tetragonal strontium hydride chloride (SrHCl) (space group P4/nmm) by r²SCAN -> computed VBM–CBM gap 4.5 eV
cubic Cs2PtH6 (cesium platinum hydride) (space group Fm-3m) by HSE06@PBE -> computed VBM–CBM gap 4.8 eV
cubic CuCr2Se4 (copper chromium selenide) (space group Fd-3m) by GGA-PBE -> computed VBM–CBM gap 0.0 eV [experiment: band gap 0 eV (spinel, metallic, no gap)]
cobalt (Co), (111) slab, roughly 10 Å in thickness, outermost Co sites occupied by Pt by GGA-PBEsol -> computed VBM–CBM gap 0.0 eV
monoclinic SnSTe (space group Pm), 2D sheet, 1 monolayer by LDA -> computed VBM–CBM gap 0.0 eV
tetragonal LiBeP (lithium beryllium phosphide) (space group P4/nmm) by HSE06@PBE -> computed VBM–CBM gap 1.8 eV
Ta, (111) film, about 13 Å thick by r²SCAN -> computed VBM–CBM gap 0.0 eV
InSe (space group R3m), sheet, 2 layers by LDA -> computed VBM–CBM gap 0.9 eV [experiment: InSe (R3m): band gap 1.39 eV (nanostructure, 7 layers, 300 K, Photoluminescence)]